We ran DFT (PBEsol) on SnGe4Se5 [Cm] (-1% biaxial strain in the (001) plane) and found that its maximum first-shell Se–neighbour separation r_max is 3.033 angstrom and its out-of-plane strain normal to (001) is 1.194 %. When rhombohedral MgPbSeTe [R3m] is calculated with DFT (LDA) (remark: doubtful: it includes the strain energy of another functional's geometry), the ΔEf is -0.58 eV per atom. We ran PET-OMAD-S (machine-learned potential) on HfMoO4F2 [Pmmm] (remark: without LO-TO splitting) and found that its highest Γ-point phonon frequency is 901 1/cm. We ran DFT (PBE) on orthorhombic AlGa₂AsSb₂ [Imm2] (+1.5% [001]/[100] shear strain) (remark: doubtful: the gap is so narrow that the bands may be crossed or inverted) and found that its theoretical electronic band gap is 0.04 eV. We ran DFT (PBEsol) on tetragonal MnCuSb [I4̄m2] (+1.5% (110) biaxial strain) and found that its density of states within about 0.4 eV of the Fermi energy is 0.402 states/eV per atom, its largest local spin magnetic moment μ_spin is 3.754 μ_B, its strain-induced change in total energy is 1.892 meV per atom and its average in-plane stress (σxx + σyy)/2 (tensile > 0) is 1.373 GPa. In the lab, unstrained MnCuSb (cubic half-Heusler, F-43m) shows an ordered moment of 3.9 μB (for Mn). When trigonal S (elemental sulfur) [P3₁21] is calculated with PET-MAD-S 1.6+D3(BJ) (machine-learned potential), the C44 is 7.91 GPa and the ν_VRH is 0.286. Measurements on S (amorphous, glassy) find a Poisson's ratio of 0.379 (273 K). When Lu2GaAlO6 [R3] is calculated with DFT (LDA), the harmonic average of the effective mass of holes over crystal directions is 1.633 m_e. When hexagonal WS₂ (tungsten(IV) sulfide) [P6₃/mmc] (+1% (0001) biaxial strain) is calculated with GFN1-xTB (tight binding), the theoretical electronic band gap is 1.64 eV. When unstrained WS2 (P63/mmc) is measured, the band gap is 1.49 eV (scanning tunnelling spectroscopy). When cubic Ru₃Ag [Pm3̄m] (in the Ru₃Rh lattice) is calculated with DFT (r2SCAN), the density of states within about 0.2 eV of the Fermi energy is 0.930 states/eV per atom, the Fermi-surface average of vF is 4.685 10⁵ m/s, the spin polarization near the Fermi level is 3.41 % and the largest local spin magnetic moment μ_spin is 0.955 μ_B. We ran DFT (PBE) on trigonal CuScTe₂ [P3m1] (uniaxial strain ∥ [112̄0]: -1%) and found that its strain-induced change in total energy is 0.550 meV per atom and its axial stress under uniaxial loading (tensile positive) is -0.640 GPa. We ran AM05 on Ti3Ge2Si [P63/mmc] (remark: doubtful: it includes the strain energy of another functional's geometry) and found that its ΔEf is -0.48 eV per atom. We ran rSCAN on O3-sodium chromium oxide [R3̄m] (remark: not the ground state) and found that its largest local spin magnetic moment μ_spin is 2.887 μ_B.